First-principles data

Cd7Te8Zn (P3m1, No. 156) by PET-MAD-S 1.6 (machine-learned potential) → lowest q = 0 optical phonon frequency ν_opt (minus sign if imaginary) 13.73 1/cm, κ_l,avg (300 K) 3.366 W/(m·K), lattice contribution to the thermal conductivity normal to the c axis at 300 K 3.397 W/(m·K), lattice thermal conductivity parallel to c (300 K) 3.305 W/(m·K), directionally averaged lattice thermal conductivity at 300 K without isotope scattering 3.403 W/(m·K)
potassium tantalum oxide (KTaO3) (Pm-3m, No. 221) by rev-vdW-DF2 (remark: without LO-TO splitting) → highest phonon wavenumber at q = 0 (without LO–TO splitting) 531 1/cm [experiment: highest zone-centre phonon = 546 cm⁻¹ (single crystal, 300 K, hyper-Raman scattering)]
Au2BrCs3 (Immm, No. 71) by HSE → theoretical minimum direct band gap 3.268 eV
AlAs4Ga5P2 (R3, No. 146) by HSE → E_f -0.5 eV per atom